{"formula": "MoNb", "sg": "Cmmm, #65", "case": "(010) slab, film thickness 18.4 Å", "xc": "PBE", "surface energy [J/m²]": 2.4}
{"formula": "ordered Ge0.2Si0.8C", "sg": "Cm, #8", "case": "carbon-site arsenic (site 4 of 5), sublattice concentration 1/15", "xc": "PBE", "lattice constant a [Å]": 10.55, "lattice constant b [Å]": 3.179, "lattice constant c [Å]": 7.772, "mean distance from the doped site to its 4 nearest neighbours [Å]": 2.253, "change in volume per atom [%]": 4.857}
{"formula": "Cs2NaScF6", "sg": "Fm-3m", "xc": "LDA", "formation energy [eV per atom]": -3.5}
{"formula": "GeO3Ti", "case": "two-dimensional crystal", "xc": "SCAN", "ionization energy [eV]": 6.0}
{"formula": "CdHgSeTe", "sg": "P3m1, #156", "case": "(11-20) slab, film thickness 4.4 Å", "xc": "LDA", "ionization energy [eV]": 5.7}
{"formula": "Bi3I3Pt4Tl2", "sg": "Cm, #8", "case": "two-dimensional crystal, 1L", "xc": "HSE06", "calculated smallest direct gap [eV]": 1.817}
{"formula": "F2H4N2Sn", "sg": "C2/m, #12", "case": "two-dimensional crystal, 1L", "xc": "r²SCAN+D3(BJ)", "height between the outermost atoms [Å]": 4.164, "lattice constant a [Å]": 3.277, "lattice constant b [Å]": 10.36}
{"formula": "Ag2CdLi", "sg": "Fm-3m, #225", "case": "(110) slab, film thickness 9.4 Å", "xc": "revPBE+D3(BJ)", "work function [eV]": 3.8}
{"formula": "FeSe4Ta", "sg": "Cm, #8", "xc": "PBE+D3(BJ)", "density of states within about 0.2 eV of the Fermi level [states/eV per atom]": 0.311}
{"formula": "Ge2MoSi4W2", "sg": "Cm, #8", "case": "germanium-site antimony (next to 1 Mo, 5 Si and 4 W), sublattice concentration 1/6", "xc": "PET-OMat-S (machine-learned potential)", "substitution energy [eV]": 1.5}
{"formula": "sphalerite (zinc sulfide)", "case": "(110) slab, film thickness 9.5 Å", "xc": "PBEsol+U", "ionization energy [eV]": 6.3, "experiment": "ionisation energy = 7.5 eV ((110) face, photoemission)"}
{"formula": "Al15Th8Zn", "sg": "R-3m, #166", "xc": "vdW-DF-cx", "density of states within about 0.4 eV of the Fermi level [states/eV per atom]": 0.837}